r²SCAN predicts that Li1 Na1 O6 V2 in C2/c has a cell volume per atom of 13.3 A^3/atom. Experiment gives it a volume of 13.27 Å³/atom (diffraction).